compound; symmetry; case; theory; result; experiment
zinc oxide (ZnO); Cmc21; -; PBEsol; "shear modulus (Hill average) 39.80 GPa; Young's modulus (Hill average) 109.4 GPa; Poisson's ratio (Hill average) 0.375; longitudinal speed of sound in a polycrystal 5.902 km/s; transverse speed of sound in a polycrystal 2.643 km/s; elastic Debye temperature 389.2 K"; "ZnO (P63mc): shear modulus = 45.6 GPa (polycrystal, 298 K), Poisson's ratio = 0.35, longitudinal speed of sound = 6.4 km/s (300 K), transverse speed of sound = 2.84 km/s (Voigt-Reuss-Hill average of measured elastic constants), Debye temperature = 416 K; ZnO (hexagonal, P63mc): Young's modulus = 122 GPa (polycrystal, 293 K)"
wurtzite boron phosphide; -; +1% [0001] uniaxial strain; PBEsol; "shear modulus (Hill average) 162.0 GPa; Young's modulus (Hill average) 365.6 GPa; elastic constant C11 408.7 GPa; elastic constant C12 61.04 GPa; elastic constant C13 23.58 GPa"; unstrained BP (F-43m): shear modulus = 136 GPa, Young's modulus = 324 GPa
rock-salt TiC; Fm-3m; -; PET-MAD-S 1.6 (machine-learned potential); "shear modulus (Hill average) 177.7 GPa; Young's modulus (Hill average) 430.1 GPa; elastic constant C11 500.7 GPa; elastic constant C12 120.8 GPa; elastic constant C44 170.0 GPa; Poisson's ratio (Hill average) 0.210"; shear modulus = 186 GPa (single crystal, 298 K), Young's modulus = 450 GPa (refractory fibre), C11 = 515 GPa, C12 = 113 GPa (cubic, single crystal, 298 K), C44 = 178 GPa (halite, single crystal), Poisson's ratio = 0.19
GaInN2; P-4m2; +1% (110) biaxial strain; PBEsol; "shear modulus (Hill average) 73.01 GPa; Young's modulus (Hill average) 188.9 GPa; energy relative to the unstrained cell 1.480 meV/atom; mean in-plane stress, positive in tension 1.802 GPa; Poisson's ratio (Hill average) 0.294"; -